DFT results

Formula, Symmetry, Case, Functional, Atomic volume [Å³ per atom], experiment
Ba2InAuAs2, P-6m2, -, HSE06, 29.7, -
Ti2BiSbAs2, Cm, -, PET-MAD-S 1.6 (machine-learned potential), 20.3, -
Nb2In, I4/mmm, -, MS-PBEl, 19.2, -
Ti4IrCu3, P4mm, -, r2SCAN, 14.4, -
Ca2Rh3Sb, R-3m, -, HSE06, 19.0, -
KMgCuS2, P2/c, at 1.5 GPa, r2SCAN, 22.2, -
Tl2H2I3Br, Fmm2, +0.5% biaxial strain in the (001) plane, HSE06, 34.5, -
In2Al5As4P3, R3m, +0.5% (0001) biaxial strain, r2SCAN, 23.5, -
cubic ReO3, Pm-3m, +0.5% uniaxial strain along [111], WC, 13.3, unstrained ReO3 (Pm-3m): volume 13.02 Å³/atom (diffraction)
MgZn3O4, Pm, -, vdW-DF3-opt1, 11.8, -
MoSeTe, P-3m1, -, rVV10, 23.8, -
PbSbO2I, I4mm, -, SevenNet-0 (machine-learned potential), 22.0, -